1. monoclinic Mo$_{2}$CoS$_{4}$ [C2/m, No. 12], (010) biaxial strain, ε$_{∥}$ = -2.25%, ε$_{⊥}$ = 0: GFN1-xTB (tight binding) calculated E$_{g}$ 0.00 eV
2. trigonal PdNi [P-3m1, No. 164], under biaxial strain of -3% in the (0001) plane: DFT-PBEsol unit-cell parameter a 2.566 Å, c-axis length 8.649 Å, theoretical density 11.12 g/cm^3, mean nearest-neighbour distance 2.493 Å, shortest Ni–neighbor distance in the first coordination shell 2.419 Å, longest Ni–X distance (X = first-shell neighbor) 2.621 Å
3. MoSeTe [R3m], +4.5% shear strain between [1-100] and [0001]: PBE0@PBE calculated E$_{g}$ 1.56 eV
4. tetragonal TiCoNiSi$_{2}$ [I-4m2, No. 119]: PET-OMat-S (machine-learned potential) (remark: without LO-TO splitting) ω$_{max}$(Γ) 541 cm-1
5. rhombohedral Au$_{4}$InBi [R3, No. 146], +3% [0001] uniaxial strain: DFT (LDA) uniaxial stress (+ tensile, − compressive) 1.849 GPa
6. monoclinic ordered W$_{0.875}$Mo$_{0.125}$ [C2/m, No. 12], under uniaxial strain of +1.6% in the [010] direction, other dimensions fixed: DFT-PBE mean nearest-neighbour distance 2.753 Å, shortest W–neighbor distance in the first coordination shell 2.753 Å, longest W–X distance (X = first-shell neighbor) 2.784 Å
7. zinc-blende ZnO, under uniaxial strain of +3% in the [111] direction, other dimensions fixed: DFT-PBEsol mean nearest-neighbour distance 1.993 Å, shortest Zn–neighbor distance in the first coordination shell 1.993 Å, longest Zn–X distance (X = first-shell neighbor) 1.999 Å
8. Cd4Sb6ICl [C2]: DFT-PBE hole eff. mass (directional harmonic avg.) 0.587 m_e
9. orthorhombic Co$_{3}$Ni$_{5}$B$_{4}$ [Amm2, No. 38], at p = 8 GPa: SCAN magnetization M 0.40 μB per atom
10. TiO2 [P42/nmc]: DFT (LDA) V/N 9.4 Å³/atom [experiment: TiO2 (P42/mnm): volume 10.40 Å³/atom (diffraction)]
11. cubic PbTiO3 [Pm-3m], at 2.5 GPa: DFT-PBE (remark: doubtful: the step to a band edge, which was taken from another method's bands, may not hold here) calculated minimum direct band gap 1.591 eV
12. Nb8C3N5 [Amm2], +0.75% uniaxial strain along [010]: DFT-PBEsol V/N 10.9 Å³/atom